First-principles data

Q: What does DFT (r2SCAN) give for Mn$_2$PtTe (Cmme)?
A: The net magnetic moment μ is 0.0 μB per atom.

Task: estimate the DFT (r2SCAN) result for MnNiAs (P4$_2$/mmc) (remark: the magnetic order is undecided).
Answer: net magnetic moment μ 1.3 μB per atom

Q: What does r2SCAN+U give for Fe$_3$CrO$_6$ (R32)?
A: The net magnetic moment μ is 0.0 μB per atom.

Task: estimate the DFT (r2SCAN) result for CaMn$_2$Si$_2$ (I4/mmm).
Answer: net magnetic moment μ 0.0 μB per atom

Q: What does r2SCAN+U give for Mn2OCl4 (I41/amd)?
A: The net magnetic moment μ is 0.0 μB per atom.

Q: What does r2SCAN+U give for lithium iron(III) oxide (P$\bar{4}$n2)?
A: The net magnetic moment μ is 0.0 μB per atom.

Task: estimate the r2SCAN+U result for γ-sodium ferrite.
Answer: net magnetic moment μ 0.0 μB per atom
Measurements on NaFeO2 (R-3m) find a saturation moment per atom of 1.25 μB (in a saturating field, pulsed-field magnetization to 25 T).

Q: What does DFT (r2SCAN) give for Mn$_7$NiSn (P3m1)?
A: The net magnetic moment μ is 0.0 μB per atom.

Q: What does DFT (r2SCAN) give for MnCo$_3$Si$_2$ (P$\bar{3}$m1)?
A: The net magnetic moment μ is 1.0 μB per atom.

Task: estimate the DFT (r2SCAN) result for CdI2-type cobalt bromide.
Answer: net magnetic moment μ 0.0 μB per atom

Q: What does DFT (r2SCAN) give for Mn2BeAl (Fm-3m)?
A: The net magnetic moment μ is 1.1 μB per atom.

Task: estimate the DFT (r2SCAN) result for Zn2NiCo2Se5 (C2221).
Answer: net magnetic moment μ 0.0 μB per atom